Formula, Symmetry, Case, Theory, Remark, Result, experiment
cubic titanium disulphide, "Fd3̄m, no. 227", +0.75% biaxial strain in the (001) plane, GFN1-xTB (tight binding), -, theoretical band gap 0.28 eV, "unstrained TiS2 (C6, P-3m1): optical gap 0.7 eV (298 K, Ti1+xS2, x near 0)"
hexagonal LiZnSb, P63mc, at 6 GPa, GGA-PBE, -, theoretical smallest direct gap 0.415 eV, -
GaBNSb, "R3m, no. 160", at 3 GPa, GGA-PBEsol, -, theoretical band gap 0.00 eV, -
FeCrCl₄, "Cm, no. 8", on the lattice of CrFeBr4, vdW-DF2, -, magnetic moment 1.33 μB/atom, -
Co₆AsP, "C2, no. 5", -1% biaxial strain in the (010) plane, GGA-PBEsol, -, theoretical band gap 0.00 eV, -
Ru₆NbTa, "P4/mmm, no. 123", -, PET-MAD-S 1.6 (machine-learned potential), -, volume 14.6 Å³/atom, -
ZrAl₂MgO₆, "P4/mmm, no. 123", -, r²SCAN, -, volume 9.5 Å³/atom, -
Ba2ZrSnO6, P4/mmm, +2.4% biaxial strain in the (001) plane, GGA-PBE, -, lattice constant a 4.314 Å; lattice constant c 8.249 Å; density 6.279 g/cm³; mean distance to the nearest neighbour 2.277 Å; shortest distance from Sn to its first shell of neighbours 2.045 Å; longest distance from Sn to its first shell of neighbours 2.157 Å, -
TaBiBa₂O₆, "R3̄, no. 148", -3% biaxial strain in the (0001) plane, GGA-PBE, doubtful, energy relative to the unstrained cell 19.73 meV/atom, -
Pb3SnHf2O9, P4/mmm, -, MACE-MPA-0 (machine-learned potential), without LO-TO splitting, highest zone-center phonon 731 cm-1, -
GaInN₂, "Cm, no. 8", "+2.4% biaxial strain in the (010) plane, other dimensions held", GFN1-xTB (tight binding), -, "energy relative to the unstrained cell 10.55 meV/atom; mean in-plane stress, positive in tension 4.489 GPa", -
TaReS3Se, P3m1, -, GGA-PBEsol, -, density of states within about 0.2 eV of the Fermi level 0.720 states/eV per atom; spin polarisation near the Fermi level 6.23 %; largest spin moment on one atom 0.111 μB, -
InScSe2, I4/mcm, -, LDA, -, theoretical smallest direct gap 0.382 eV, -
Zn₃MgO₄, "Pm, no. 6", -, SevenNet-0 (machine-learned potential), -, energy relative to the Cm order with 42% unlike pairs 0.250 meV/atom, -
MnK₂S₂, "Ibam, no. 72", -, GGA-PBE, not the ground state, largest spin moment on one atom 4.061 μB, "ordered moment 2.279 μB (orthorhombic MnK2S2 type, single crystal, for Mn, 4 K, single-crystal neutron diffraction)"
Hf3Si3As8, C2, -, GGA-PBE, doubtful: it includes the strain energy of another functional's geometry, formation energy -0.24 eV/atom, -
Li₈Te₃O, "Pm3̄m, no. 221", -, GGA-PBE, without LO-TO splitting, highest zone-center phonon 477 cm-1, -
CuMn₂SSe₂, "P3m1, no. 156", -, GGA-PBEsol, -, formation energy -0.30 eV/atom, -
GaIn₂As₃, "P3m1, no. 156", on the lattice of In2GaSb3, GGA-PBE, -, bulk modulus 14 GPa, -
lanthanum hexaboride (LaB₆), "Pm3̄m, no. 221", -, r²SCAN, -, density of states within about 0.2 eV of the Fermi level 0.124 states/eV per atom; shear modulus (Hill average) 139.9 GPa; Young's modulus (Hill average) 333.3 GPa; elastic constant C11 492.8 GPa; elastic constant C12 23.54 GPa; elastic constant C44 97.59 GPa, "Young's modulus 479 GPa (CaB6 type), C11 474 GPa (single crystal, 200 K, ultrasonic), C12 18 GPa (single crystal, 200 K, ultrasonic), C44 84 GPa (single crystal, 200 K, ultrasonic)"
SbTaSe₄, "P6̄m2, no. 187", -1% biaxial strain in the (0001) plane, rev-vdW-DF2, -, theoretical band gap 0.00 eV, -
ReMoTe₄, "P6̄m2, no. 187", at 3 GPa, optB86b-vdW, -, spin polarisation near the Fermi level 17.65 %; largest spin moment on one atom 0.416 μB, -
Nb₂CN, "Pmmm, no. 47", Pmmm order, SevenNet-l3i5 (machine-learned potential), -, volume 11.3 Å³/atom, -
BiFe₂LaO₆, "R32, no. 155", -, HSE, -, magnetic moment 1.00 μB/atom, -